Simulation summary

According to GLLB-SC, ordered AlP0.5As0.25Sb0.25 in Pmm2, orthorhombic (at 1.5 GPa) has an electron effective mass m* of 0.29 m0. At the PBE level, Na3LiFe4Se8 in P1 shows a magnetic moment of 0.00 μB per atom. At the rVV10 level, TiMo3S8 in P-6m2, hexagonal shows a formation energy per atom of -1.04 eV/atom. As measured, NaBr (Fm-3m) has a volume of 26.64 Å³/atom (diffraction). At the WC level, rock-salt sodium bromide in Fm-3m, cubic shows a mean atomic volume of 26.4 Å3/atom. In experiments on AlGaO3 (alloy, R-3c), the band gap is 6.45 eV (film, XPS energy-loss onset). According to revPBE, AlGaO3 in R32, rhombohedral has a computed direct gap E_g,dir of 3.625 eV. According to MACE-MPA-0 (machine-learned potential), ordered HfSi0.5Ge0.5 in Pmmm, orthorhombic has a mean atomic volume of 18.5 Å3/atom. At the PET-MAD-S 1.6 (machine-learned potential) level, ordered Si0.5Sn0.5 in R-3m, rhombohedral shows a mean atomic volume of 27.3 Å3/atom. According to MACE-MPA-0+D3(BJ) (machine-learned potential), PrBiTe2Cl2 in P4mm, tetragonal (remark: without LO-TO splitting) has a top zone-centre optical mode of 252 cm-1. At the PBEsol level, CoPtNi in P3m1 shows a magnetic moment of 0.90 μB per atom. In experiments on Ti2N (P42/mnm), the volume is 12.37 Å³/atom (diffraction). According to MACE-MPA-0 (machine-learned potential), epsilon-dititanium nitride in P42/mnm, tetragonal has a mean atomic volume of 12.3 Å3/atom. According to optB88-vdW, ordered In0.25Ga0.25Al0.5Sb in P-4m2, tetragonal (remark: doubtful: the gap is so narrow that the bands may be crossed or inverted) has a computed band gap of 0.14 eV. According to MACE-MPA-0 (machine-learned potential), W2MoSi6 in Fmmm, orthorhombic (+1.5% uniaxial strain along [001], other dimensions held) has an elastic strain energy of 5.493 meV atom⁻¹ and a uniaxial stress (tension positive) of 8.558 GPa.